Simulation summary

Task: estimate the PW91 result for ordered Ni$_{3}$Ga$_{0.5}$Al$_{0.5}$ (space group P4/mmm) (pressure: 1.5 GPa).
Answer: net spin moment 0.18 μ_B/atom

Q: What does PBE give for ordered LiTa$_{0.5}$Nb$_{0.5}$O$_{3}$ (space group R3) (+2.25% biaxial strain parallel to (11$\bar{2}$0))?
A: The electron band mass is 0.99 m_0.

Task: estimate the PBEsol result for Ca$_{2}$CuO$_{2}$Cl$_{2}$ (space group I4/mmm).
Answer: V/N 15.6 Å3/atom
Experiment gives it a volume of 15.99 Å³/atom (diffraction).

Task: estimate the PBE+D3 result for InGaAlSb$_{3}$ (space group Imm2) (uniaxial strain ∥ [001]: -1%) (remark: doubtful: the gap is so narrow that the bands may be crossed or inverted).
Answer: calculated band gap E$_{g}$ 0.14 eV

Q: What does GFN1-xTB (tight binding) give for Ti$_{3}$CN$_{2}$ (space group P$\bar{3}$m1) (+4.5% shear, axes [0001] and [11$\bar{2}$0])?
A: The energy relative to the unstrained structure is 6.463 meV per atom and the shear stress is 4.842 GPa.

Q: What does PBE+D3(BJ) give for AuBr (space group P6$_{3}$mc)?
A: The unit-cell edge length a is 3.950 Å and the length of lattice vector c is 8.165 Å.

Task: estimate the PBE+U result for Y$_{2}$FeGe$_{4}$O$_{12}$ (space group P$\bar{1}$).
Answer: net spin moment 0.21 μ_B/atom

Q: What does MACE-MPA-0+D3(BJ) (machine-learned potential) give for LaNbO$_{4}$ (space group P$\bar{4}$m2)?
A: The V/N is 12.4 Å3/atom.
Experiment gives LaNbO4 (C2/c) a volume of 13.95 Å³/atom (diffraction).